| Compound | Space group | System | Theory | V/N [Å3/atom] | expt. |
|---|---|---|---|---|---|
| Ni6GaO8 | Fm-3m | - | r²SCAN | 11.2 | - |
| Cs2GeTe2S | C2/m | - | r²SCAN | 43.6 | - |
| SrPtO3 | Pbca, no. 61 | - | r²SCAN | 14.0 | - |
| Ba2RhPdB2N2 | P-4m2, no. 115 | - | r²SCAN | 16.1 | - |
| Y6Hf5N9 | R-3m, no. 166 | - | r²SCAN | 14.5 | - |
| Lu2OsAl3 | P63/mmc, no. 194 | - | r²SCAN | 19.4 | - |
| AgAsO3 | Pn-3, no. 201 | nonmagnetic calculation | r²SCAN | 11.4 | AgAsO3 (Pca21): volume 13.57 Å³/atom (diffraction) |
| TiW4 | I4/mmm | - | r²SCAN | 15.9 | - |
| Cs2K3Mg4F13 | I4/mmm, no. 139 | - | r²SCAN+rVV10 | 14.2 | - |
| KTiW3Si8N16 | P-6m2, no. 187 | - | r²SCAN | 12.1 | - |
| La3InHf5Se3S10 | C2/m, no. 12 | - | r²SCAN | 24.1 | - |
| ZnCoO3 | C2/c, no. 15 | - | HSE06 | 10.0 | - |